DFT results

compound; space group; measured; theory; static εr
Li11TiBi5; Cm; -; r2SCAN; 18.8
Mg2GeSiN4; Pmn21; -; r2SCANh; 8.2
Gd2InSbO7; Imma; -; r2SCAN, with HSE06's ε∞; 19.2
ZnS; R3m; ZnS (F-43m): static permittivity = 8.9 (300 K, oscillator fit to infrared reflectivity); B3LYP; 8.8
RbNaO; P4/nmm; -; r2SCAN; 12.5
Al2VO5; Cmcm; -; HSE06; 17.6
Mg4Se3S; R3m; -; r2SCAN+rVV10; 6.5
KBaCoF6; F-43m; -; r2SCAN+U; 7.3
Pb3TiO5; Pmmn; -; r2SCAN; 22.8
LaGaTe2; P21/m; -; r2SCANh; 31.1
Mg4ZnSe5; Cmc21; -; HSEsol; 7.2
LiTa3O8; P21/c; -; HSE06; 27.9
zincblende GeSi; -; -; r2SCAN; 13.0
Hf3TiSn4O12; Pm; -; r2SCANh; 25.1
SnO(SO4); Pnma; -; HSE06; 7.7
beta-NaFeO2-type zinc germanium dinitride; -; -; r2SCAN; 10.0
Sc3AlO6; R-3; -; HSE06; 12.6
InAl7N8; Cm; -; r2SCANh; 8.4
GeSi7; P-43m; -; r2SCANh; 11.4
ScAlO3 perovskite; Pnma; -; r2SCAN; 18.2
HgZn2S3; Fdd2; -; r2SCANh; 11.1
SrBe3O4; P-62c; -; r2SCANh; 8.1
Al2GeS; I-42d; -; r2SCANh; 11.7
Y3GaO6; Cmc21; -; PBE0; 13.4